We ran HSE06@PBE on Ag2Ge2O3 [#166] (at 1.5 GPa) and found that its computed minimum direct band gap is 2.287 eV. We ran PBE0@PBE on an isolated sheet of ordered W0.5Mo0.5Se2 and found that its computed minimum direct band gap is 2.771 eV. We ran DFT (LDA) on YScO3 [#161] and found that its computed minimum direct band gap is 4.521 eV. When tetragonal PbTiO3 [P4mm] is calculated with TPSS, the computed minimum direct band gap is 1.892 eV. We ran HSE06@PBE on YBiO2Te [#107] (+1.6% uniaxial strain parallel to [100]) and found that its computed minimum direct band gap is 2.047 eV. We ran DFT (PBE) on CsCl [Fm-3m] (on the lattice of RbCl) and found that its computed minimum direct band gap is 5.351 eV. Experimentally, unstrained CsCl (Pm-3m) has a band gap of 8.3 eV. We ran SCAN on Hf2GeSiO8 [#6] and found that its computed minimum direct band gap is 3.135 eV. We ran DFT (PBEsol) on ordered Ga1.5Al0.5O3 [#146] (+1.5% uniaxial strain parallel to [0001]) and found that its computed minimum direct band gap is 3.371 eV. Experimentally, Ga1.5Al0.5O3 (alloy, monoclinic beta, C2/m) has a band gap of 5.15 eV (film, XPS energy loss onset). We ran HSE06@PBE on a sheet of PbSn3O4 (-1.2% uniaxial strain along a shortest lattice vector) and found that its computed minimum direct band gap is 3.623 eV. We ran HSE06@PBE on ordered MoS0.25Se1.75 [#156] (biaxial ε∥ = +2%, (0001) plane) and found that its computed minimum direct band gap is 1.123 eV. We ran DFT (PBEsol) on ordered Ge0.5Si2.5N4 [#82] (biaxial ε∥ = +3%, (100) plane) and found that its computed minimum direct band gap is 3.438 eV. We ran hybrid DFT (HSE06) on MgAlInO4 [#160] and found that its computed minimum direct band gap is 4.502 eV.